Simulation summary

[r²SCAN+rVV10] InGaCl₆ in P312: volume = 24.8 Å³/atom
[r2SCAN meta-GGA] CsIn₃ in I-4m2: volume = 35.8 Å³/atom [measured: volume 34.77 Å³/atom (diffraction)]
[r2SCAN meta-GGA] Tc₃N in P-6m2: volume = 11.9 Å³/atom
[DFT (PBE)] Ba2YAuPb2 in P-4m2: volume = 34.9 Å³/atom
[HSE06 hybrid DFT] CdGeN2 in I-42d: volume = 13.0 Å³/atom
[r2SCAN meta-GGA] KGaS₂ in C2/c: volume = 27.1 Å³/atom
[r²SCAN+rVV10] RbBaAs in P6₃/mmc: volume = 34.0 Å³/atom
[r2SCAN meta-GGA] Rh₂AlSi₂ in P-3m1: volume = 14.4 Å³/atom
[HSE06 hybrid DFT] CuCrF₆ in P-1: volume = 12.9 Å³/atom
[r2SCAN meta-GGA] CsWAsO₆ in P4₁22: volume = 13.6 Å³/atom
[r2SCAN meta-GGA] SrNi₄Sn₂ in I4/mcm: volume = 16.9 Å³/atom
[r2SCAN meta-GGA] PaGa₃ in Pm-3m: volume = 19.5 Å³/atom
[r2SCAN meta-GGA] Mo₂C in P-31m: volume = 12.4 Å³/atom
[r2SCAN meta-GGA] Hf₂CoCuSn₂ in P-42c: volume = 18.9 Å³/atom
[r²SCAN+rVV10] LiCl₂ in P4₂/mnm: volume = 22.4 Å³/atom
[HSE06 hybrid DFT] Ga₂AsSeBr in Pmn2₁: volume = 28.5 Å³/atom
[r2SCAN meta-GGA] rhombohedral BiAlO3 in R3c: volume = 11.1 Å³/atom
[r2SCAN meta-GGA] BaPb₂P₂ in R-3m: volume = 31.3 Å³/atom
[r²SCAN+rVV10] Nb₂PTe₂ in R-3m: volume = 23.2 Å³/atom
[DFT (PBEsol)] BaPd2P2 in I4/mmm: volume = 20.1 Å³/atom
[r2SCAN meta-GGA] Zn₂SnGeO₆ in R3: volume = 10.6 Å³/atom
[optB86b-vdW] beta-SnS in Cmcm: volume = 23.9 Å³/atom [measured: SnS (Pnma): volume 24.54 Å³/atom (diffraction)]
[r2SCAN meta-GGA] MgPd₂Cd in P4/mmm: volume = 16.3 Å³/atom
[r2SCAN meta-GGA] Pd₂CdTe in I4/mmm: volume = 18.5 Å³/atom
[r2SCAN meta-GGA] Li₂CdB₂ in P-6m2: volume = 13.0 Å³/atom
[r²SCAN+rVV10] Hg₄TaCl₆ in Pm: volume = 26.3 Å³/atom
[r2SCAN meta-GGA] Sc₂OsAg in Fm-3m: volume = 17.8 Å³/atom
[r²SCAN+rVV10] NaY3SiS7 in P63: volume = 20.2 Å³/atom [measured: volume 19.64 Å³/atom (diffraction)]
[r²SCAN+rVV10] Sr2H2IBr in P4/nmm: volume = 23.5 Å³/atom
[HSE06 hybrid DFT] Sr₂YSbO₆ in Fm-3m: volume = 14.3 Å³/atom
[r2SCAN meta-GGA] YAgSn₂ in P4/mmm: volume = 23.5 Å³/atom
[r2SCAN meta-GGA] potassium Kurrol's salt (KPO₃): volume = 16.2 Å³/atom [measured: KPO3 (Pnma): volume 17.11 Å³/atom (diffraction)]